formula  system  lab value  theory  volume [Å³/atom]
B1 PbTe  +2% uniaxial strain along [001]  unstrained PbTe (Fm-3m): volume 33.60 Å³/atom (diffraction)  PET-OMAD-S (machine-learned potential)  34.1